Crystal & Space group & Case & Theory & Remark & Result & measured \\
\hline
Mn6Ni16Ge7 & Fm-3m & Ga substituting for Ge (site 1 of 2), 1 in 7 & GGA-PBEsol & doubtful: the average over energy may be far from the value at the Fermi level itself, and can even change the other way & spin polarisation near the Fermi level -14.33 % & - \\
Si$_{5}$Sn (100) & I$\bar{4}$m2, no. 119 & 4.0 Å thick hydrogen-passivated film & GGA-PBEsol & - & ionization potential 4.72 eV & - \\
GeSi$_{3}$ & C2, no. 5 & antimony dopant on a germanium site (Sb$_{\mathrm{Ge}}$), Sb doping level: 25% & GFN1-xTB (tight binding) & - & density of states within about 0.4 eV of the Fermi level 0.277 states/eV per atom & - \\
MnNiP & P-62m & As substituting for P (next to 6 Mn and 3 Ni), 1 in 9 & r²SCAN+rVV10 & doubtful: it includes the strain energy of another functional's geometry & substitution energy 0.91 eV & - \\
CoRh (11$\bar{2}$0) & R$\bar{3}$m, no. 166 & 5.2 Å thick layer & GGA-PBE & - & net magnetic moment 1.40 μB per atom & - \\
Y2ScAlO6 & R3 & - & MACE-MPA-0 (machine-learned potential) & - & shear modulus (Hill average) 72.31 GPa; Young's modulus (Hill average) 189.0 GPa; highest zone-centre vibration of the computed cell 620.6 cm⁻¹; energy of mixing from YAlO3 and YScO3 in the R-3 structure 14.83 meV/atom; Poisson's ratio (Hill average) 0.307; longitudinal speed of sound in a polycrystal 7.492 km/s & - \\
HfN & P63/mmc & (10-10) surface, 5.5 Å film & MS2 & doubtful & density of states within about 0.2 eV of the Fermi level 0.297 states/eV per atom & - \\
Mg$_{6}$S$_{3}$SeTe$_{2}$ (10$\bar{1}$0) & P31m, no. 157 & 19.2 Å thick layer & GGA-PBE & - & surface energy 0.28 J/m² & - \\
Hf3Nb3Al2C4 & P-3m1 & Si substituting for C (next to 6 Nb), 1 in 12 & GGA-PBE & - & substitution energy 2.36 eV & - \\
GeO$_{8}$Si$_{2}$Sn & Cmmm, no. 65 & bismuth dopant on a germanium site (Bi$_{\mathrm{Ge}}$), 1/4 substitution & PW91 & - & largest spin moment on one atom 0.185 μB & - \\
TiVSi4 & Amm2 & - & PET-OMat-S (machine-learned potential) & without LO-TO splitting & highest zone-center phonon frequency 454 cm⁻¹ & - \\
Cl$_{18}$PbSi$_{2}$Zn$_{3}$ & - & atomically thin sheet & r²SCAN & - & electron affinity 6.18 eV & - \\
Si$_{2}$Sr & - & (001)-oriented film, ~8 Å thick, outermost Si replaced by Ge & r²SCAN+D3(BJ) & - & calculated band gap 0.00 eV & - \\
MgO$_{6}$Zn$_{5}$ & R3, no. 146 & neutral oxygen vacancy (V$_{\mathrm{O}}$) (site 3 of 4), 24-site supercell & PBE0@PBE & - & calculated widest gap near the Fermi level 2.956 eV; calculated gap between filled and empty levels 2.956 eV & - \\
Janus SSeSn & - & atomically thin sheet, 1 monolayer & DFT-LDA & doubtful & ionization potential 6.74 eV & - \\
Bi$_{3}$SbTe$_{6}$ & Cm, no. 8 & neutral native tellurium interstitial (Te$_{\mathrm{i}}$), 30-atom supercell, elemental reference states & optB88-vdW & doubtful: it includes the strain energy of another functional's geometry & formation energy 2.27 eV & - \\
HfMoSi2C4 & P3m1 & Fe substituting for Mo, 1 in 4 & r²SCAN & - & substitution energy 0.50 eV & - \\
HfN$_{2}$Ta (11$\bar{2}$0) & P$\bar{6}$m2, no. 187 & 4.5 Å thick layer & r²SCAN & - & density of states within about 0.2 eV of the Fermi level 0.645 states/eV per atom & - \\
HfO$_{8}$SiSnTi & I$\bar{4}$m2, no. 119 & - & SevenNet-0+D3(BJ) (machine-learned potential) & - & highest zone-centre vibration of the computed cell 962.8 cm⁻¹ & - \\
Ge4Te3S & R3m & - & GGA-PBE & - & formation energy -0.11 eV per atom & - \\
B20 NiSi & P2$_{1}$3, no. 198 & neutral nickel vacancy (V$_{\mathrm{Ni}}$), 32-atom simulation cell, Ni-rich chemical potentials & SevenNet-0 (machine-learned potential) & - & formation energy 0.78 eV & - \\
BaO$_{9}$Sr$_{2}$Ti$_{3}$ & P$\bar{3}$m1, no. 164 & - & HSE & - & calculated widest gap near the Fermi level 3.324 eV; calculated gap between filled and empty levels 3.324 eV & - \\
beta-HgS & F-43m & - & PET-OMat-S+D3(BJ) (machine-learned potential) & - & longitudinal speed of sound in a polycrystal 3.260 km/s; transverse speed of sound in a polycrystal 1.517 km/s; elastic Debye temperature 171.8 K & HgS (cinnabar, P3121): longitudinal speed of sound 2.4 km/s, transverse speed of sound 1.27 km/s; HgS (phase not stated): Debye temperature 152 K (calorimetric, extrapolated to 0 K) \\
S$_{2}$Sb$_{2}$SnTe$_{2}$ & R3m, no. 160 & atomically thin sheet, 1 monolayer & HSE & - & calculated band gap 0.65 eV & - \\
Cs$_{2}$F$_{2}$GaH$_{4}$Li & C2/m, no. 12 & - & HSE06+D3(BJ) & doubtful: it includes the strain energy of another functional's geometry & energy of mixing from Cs2LiGaF6 and Cs2LiGaH6 in the P-3m1 structure -7.876 meV/atom & - \\
wurtzite SeZn & P6$_{3}$mc, no. 186 & - & HSE06@PBE & - & calculated band gap 2.45 eV & band gap 2.79 eV (hexagonal) \\
stishovite (O$_{2}$Si) & - & (110) slab, 15.0 Å thick layer & r²SCAN & - & ionization potential 8.30 eV & O2Si (amorphous): ionisation energy 9.4 eV \\
Cd$_{2}$MgO$_{6}$Zn$_{3}$ & P3m1, no. 156 & aluminum dopant on a zinc site (Al$_{\mathrm{Zn}}$) (site 3 of 3), Al doping level: 16.7% & HSE & - & calculated gap between filled and empty levels 0.000 eV & - \\
Si$_{2}$Sn & P3m1, no. 156 & aluminum dopant on a silicon site (Al$_{\mathrm{Si}}$) (site 6 of 8), 1/32 substitution & r²SCAN+rVV10 & doubtful & substitution energy 0.03 eV & - \\
AlBaSi (11$\bar{2}$0) & P$\bar{6}$m2, no. 187 & 4.3 Å thick layer & r²SCAN & doubtful & density of states within about 0.2 eV of the Fermi level 1.171 states/eV per atom & - \\
N$_{2}$VW & P$\bar{6}$m2, no. 187 & oxygen dopant on a nitrogen site (O$_{\mathrm{N}}$), O doping level: 25% & SCAN & - & density of states within about 0.4 eV of the Fermi level 0.350 states/eV per atom & - \\
AlGdO$_{3}$ & C2/m, no. 12 & - & MACE-MPA-0 (machine-learned potential) & - & volume 13.3 Å³ per atom & AlGdO3 (Pnma): volume 10.38 Å³/atom (295 K, diffraction) \\